First-principles data

crystal, symmetry, system, functional, remark, result, expt.
BiSb5Te9, No. 1, "neutral Te vacancy (site 6 of 9), 30-atom host supercell", HSE06, -, theoretical widest gap near the Fermi level 0.607 eV; theoretical gap between filled and empty levels 0.607 eV, -
theta-Al2O3, C2/m, "Cl substituting for O (site 2 of 3), 1 in 18", PBEsol, -, theoretical widest gap near the Fermi level 3.909 eV; theoretical gap between filled and empty levels 0.000 eV, "undoped Al2O3 (θ, C2/m): band gap 7.4 eV"
EuMg4Sb4Sr, No. 10, "Ge substitutional on Sb (site 1 of 2), dopant: Ge, 12.5%", PBEsol, -, theoretical widest gap near the Fermi level 0.205 eV; theoretical gap between filled and empty levels 0.000 eV, -
ordered Na0.5Li0.5Ta0.5Nb0.5O3, No. 146, "neutral Li vacancy, 40-atom host supercell", PBE, -, theoretical widest gap near the Fermi level 4.224 eV; theoretical gap between filled and empty levels 0.000 eV, -
BrCl5Cs6, No. 65, -, HSE06, -, theoretical widest gap near the Fermi level 6.175 eV; theoretical gap between filled and empty levels 6.175 eV, -
zinc-blende GaP, F-43m, "neutral Ga vacancy, 32-atom cell", HSE06+D3(BJ), "doubtful: the moment doesn't fit the electron count, so bands are partly filled on this k-mesh", theoretical widest gap near the Fermi level 1.704 eV; theoretical gap between filled and empty levels 0.000 eV; net spin moment of the cell 0.750 μB; largest spin moment on one atom 0.092 μB, "undoped GaP (F-43m): band gap 2.35 eV (an indirect gap, at 1.3 K)"
HfO8Sn3, No. 47, "P substitutional on O (site 3 of 4), substituted fraction x = 1/16", HSE06@PBE, -, theoretical widest gap near the Fermi level 1.262 eV; theoretical gap between filled and empty levels 1.262 eV; net spin moment of the cell 1 μB; largest spin moment on one atom 0.271 μB, -
CrCuO2, No. 12, "Sc substitutional on Cr, substituted fraction x = 1/8", PBEsol, -, theoretical widest gap near the Fermi level 1.163 eV; theoretical gap between filled and empty levels 1.163 eV, undoped CrCuO2 (R-3m): band gap 3.2 eV
ordered Si0.5Ge0.25Sn0.25, No. 115, -, B3LYP, -, theoretical widest gap near the Fermi level 1.092 eV; theoretical gap between filled and empty levels 1.092 eV, -
ordered BiGa0.5Al0.5O3, No. 146, "Mg substitutional on Bi (site 1 of 2), substituted fraction x = 1/8", LDA, -, theoretical widest gap near the Fermi level 3.189 eV; theoretical gap between filled and empty levels 0.000 eV, -
CsHO4S, No. 14, "N substitutional on O (site 3 of 4), substituted fraction x = 1/16", PBE+D3(BJ), -, theoretical widest gap near the Fermi level 4.442 eV; theoretical gap between filled and empty levels 0.931 eV, -
GaVC2, R3m, -, LDA, -, theoretical widest gap near the Fermi level 0.472 eV; theoretical gap between filled and empty levels 0.472 eV, -
ordered TiPtGe0.5Si0.5, No. 160, "neutral antisite Ge on the Ti sublattice (site 1 of 2), 24-atom host supercell", HSE06, -, theoretical widest gap near the Fermi level 0.800 eV; theoretical gap between filled and empty levels 0.800 eV, -
ordered Sn0.75Si0.25O2, No. 65, "N substitutional on O (next to 1 Si and 2 Sn), substituted fraction x = 1/16", mBJ, -, theoretical widest gap near the Fermi level 2.510 eV; theoretical gap between filled and empty levels 2.510 eV, -
Bi2GeTe4, -, "Cd substitutional on Bi in a sheet, biaxial ε∥ = +1%, doping level 1 in 8", r2SCAN, -, theoretical widest gap near the Fermi level 1.031 eV; theoretical gap between filled and empty levels 0.000 eV, -
ordered Ge0.5Si0.5SSe, No. 1, -, HSE06@PBE, -, theoretical widest gap near the Fermi level 2.666 eV; theoretical gap between filled and empty levels 2.666 eV, -
ordered Mg0.75Zn0.25O, No. 12, "neutral Zn vacancy, 32-atom host supercell", AM05, "doubtful: the moment doesn't fit the electron count, so bands are partly filled on this k-mesh", theoretical widest gap near the Fermi level 3.680 eV; theoretical gap between filled and empty levels 0.000 eV, -
H3Li2Rb, No. 164, -, HSE06, -, theoretical widest gap near the Fermi level 3.409 eV; theoretical gap between filled and empty levels 3.409 eV, -
ordered WS0.5Te1.5, No. 156, -, r2SCAN+rVV10, -, theoretical widest gap near the Fermi level 0.498 eV; theoretical gap between filled and empty levels 0.498 eV, -
Rb2WO4, P-1, "neutral O vacancy (site 1 of 3), 28-atom cell", HSE06@PBE, -, theoretical widest gap near the Fermi level 3.617 eV; theoretical gap between filled and empty levels 3.617 eV, -
perovskite KMgF3, Pm-3m, -, HSE06, -, theoretical widest gap near the Fermi level 9.654 eV; theoretical gap between filled and empty levels 9.654 eV, -
ordered HfS1.5Se0.5, No. 156, "neutral Se vacancy, 24-atom host supercell", HSE06, -, theoretical widest gap near the Fermi level 1.293 eV; theoretical gap between filled and empty levels 0.334 eV; net spin moment of the cell 0.000 μB; largest spin moment on one atom 0.001 μB, -
ordered Sc0.25In0.75N, No. 221, "Hg substitutional on Sc, substituted fraction x = 1/4", mBJ, -, theoretical widest gap near the Fermi level 0.573 eV; theoretical gap between filled and empty levels 0.000 eV, -
ordered ScIn0.5Al0.5O3, No. 146, "Ge substitutional on Al, substituted fraction x = 1/4", LDA, -, theoretical widest gap near the Fermi level 3.298 eV; theoretical gap between filled and empty levels 0.000 eV, -
O6Si2Sn, No. 5, -, PBEsol+D3(BJ), -, theoretical widest gap near the Fermi level 3.130 eV; theoretical gap between filled and empty levels 3.130 eV, -
GeMnP2Se6, -, atomically thin sheet, HSE06, -, theoretical widest gap near the Fermi level 2.112 eV; theoretical gap between filled and empty levels 2.112 eV; largest spin moment on one atom 4.418 μB, -
ordered In0.25Ga0.75S, No. 156, "Cl substitutional on S (site 1 of 4), dopant: Cl, 6.25%", r2SCAN+D3(BJ), -, theoretical widest gap near the Fermi level 1.019 eV; theoretical gap between filled and empty levels 0.000 eV, -
rutile MgF2, P42/mnm, "neutral F vacancy, 24-atom cell", PBE0@PBE, -, theoretical widest gap near the Fermi level 6.165 eV; theoretical gap between filled and empty levels 2.144 eV; net spin moment of the cell 1 μB; largest spin moment on one atom 0.037 μB, undoped MgF2 (P42/mnm): optical gap 11.8 eV (single crystal)
NiO, R-3m, "neutral Ni vacancy, 28-atom cell", vdW-DF2, -, theoretical widest gap near the Fermi level 0.477 eV; theoretical gap between filled and empty levels 0.000 eV, "undoped NiO (R-3m): band gap 3.86 eV (powder, diffuse reflectance)"
Zn2SnSiO6, P21/c, "Ga substituting for Si, 1 in 4", PBEsol, -, theoretical widest gap near the Fermi level 2.015 eV; theoretical gap between filled and empty levels 0.000 eV, -
BaPbSSe, No. 160, -, HSE06@PBE, -, theoretical widest gap near the Fermi level 2.398 eV; theoretical gap between filled and empty levels 2.398 eV, -
Cd2HgS2Se, No. 156, -, SCAN, -, theoretical widest gap near the Fermi level 0.241 eV; theoretical gap between filled and empty levels 0.241 eV, -